When orthorhombic Nb₃Ru (No. 63) (ε_biax = +3% in the (001) plane) is calculated with r²SCAN, the a is 6.647 Å, the b lattice parameter is 9.356 Å, the unit cell dimension c is 4.421 Å, the volumetric mass density is 9.175 g cm⁻³, the avg. NN distance rNN is 2.759 Å and the shortest center-to-vertex distance in the Nb coordination polyhedron is 2.753 Å.

When monoclinic Ag₇Au (No. 12) is calculated with LDA (remark: doubtful: it includes the strain energy of another functional's geometry), the ΔHf is 0.01 eV/atom.

When tetragonal EuFCl (No. 129) (+2% strain along [001], no Poisson relaxation) is calculated with PBEsol, the avg. NN distance rNN is 2.662 Å, the shortest center-to-vertex distance in the Cl coordination polyhedron is 3.023 Å and the d_max from Cl to its first coordination shell is 3.483 Å.

We ran rev-vdW-DF2 on triclinic C₂₈H₁₄Cl₂N₄ (No. 2) (ε_biax = +2.25% in the (001) plane) and found that its energy difference ΔE with respect to the unstrained lattice is 0.520 meV per atom and its average in-plane stress (σxx + σyy)/2 (tensile > 0) is 0.344 GPa.

We ran r²SCAN+D3(BJ) on hexagonal TiSe₂ (No. 186) (pressurized to 1 GPa) and found that its volumetric change is -2.742 %.

We ran PBEsol on cubic MgLuCu₂ (No. 225) and found that its density of states N(E) averaged over approximately EF ± 0.2 eV is 0.678 states/eV per atom and its ⟨vF⟩ is 5.370 10⁵ m/s.

When tetragonal MoPd₂Ag (No. 123) (pressurized to 16 GPa) is calculated with r²SCAN, the density of states N(E) averaged over approximately EF ± 0.2 eV is 0.648 states/eV per atom, the ⟨vF⟩ is 3.475 10⁵ m/s, the DOS spin polarization near EF is 87.50 % and the maximum spin magnetic moment on a single atom is 2.344 μB.

We ran r²SCAN on cubic PtFe₁₅ (No. 221) (+1% strain along [001], no Poisson relaxation) and found that its magnetic moment is 2.48 μ_B/atom.

When VCo2Pt (P4/mmm) is calculated with SevenNet-0 (machine-learned potential), the B0 is 236 GPa.

We ran LDA on rhombohedral Sc₂Fe₃Ir (No. 166) (parallel spin configuration) and found that its magnetic moment is 0.73 μ_B/atom.

We ran r²SCAN on monoclinic Ga₃In₃P₂Sb₄ (No. 8) (ε_biax = +1.5% in the (001) plane) and found that its V/N is 29.4 Å3/atom.

We ran SevenNet-0 (machine-learned potential) on rhombohedral PbReF₆ (No. 166) and found that its frequency of the lowest Γ-point optical mode (negative values denote imaginary frequencies) is -71.71 cm⁻¹.

When trigonal In₄Al₂N₅As (No. 156) is calculated with HSE12, the calculated bandgap is 0.00 eV.

We ran GFN1-xTB (tight binding) on orthorhombic ZrS₃ (No. 63) (pressurized to 3 GPa) (remark: doubtful: it relaxed to a cell whose proportions differ from the given one's by over 8%) and found that its effective mass of electrons is 0.38 m_0.

When Zn3Al3Si2TaO14 (P321) is calculated with GW (G0W0@HSE06), the calculated lowest direct band-gap energy E_dir is 6.433 eV.

We ran HSE03 on Rh5Pt (P4/mmm) (on the lattice of Rh5Co) and found that its density of states N(E) averaged over approximately EF ± 0.4 eV is 0.995 states/eV per atom.

We ran PBEsol on rhombohedral Ti₄VC₂N₃ (No. 160) and found that its volumetric mass density is 5.470 g cm⁻³, its avg. NN distance rNN is 2.091 Å, its a is 2.985 Å, its unit cell dimension c is 36.40 Å and its mean V-site bond distance (CN = 6) is 2.072 Å.

We ran r²SCAN on Zr4NiGaN2 (P-6m2) (+0.75% biaxial strain in the (0001) plane) and found that its (0001) out-of-plane strain is -0.883 %.

When unstrained InSb (F-43m) is measured, the volume is 33.98 Å³/atom (diffraction). We ran PBEsol on InSb (Pmna) (-1.5% uniaxial strain along [001]) and found that its V/N is 27.1 Å3/atom.

When tetragonal LaMn₂GeSi (No. 107) (collinear AFM, moments changing sign from one (001) plane to the next) is calculated with PBEsol, the V/N is 17.0 Å3/atom.

We ran r²SCAN+SOC on trigonal Li₃LaAs₂ (No. 164) and found that its ΔHf is -1.19 eV/atom.

When monoclinic InScTl₂Se₄ (No. 10) is calculated with PET-OMat-S (machine-learned potential), the B0 is 41 GPa.

We ran r²SCAN on Ba3In2O6 (I4/mmm) (-2.4% biaxial strain in the (001) plane, other dimensions held) and found that its avg. NN distance rNN is 2.232 Å, its shortest center-to-vertex distance in the O coordination polyhedron is 2.087 Å and its d_max from O to its first coordination shell is 2.095 Å.

We ran r²SCAN on trigonal Cr₂PdSe₆ (No. 162) (pressurized to 2 GPa) and found that its density of states N(E) averaged over approximately EF ± 0.2 eV is 0.389 states/eV per atom, its DOS spin polarization near EF is 46.61 % and its maximum spin magnetic moment on a single atom is 2.585 μB.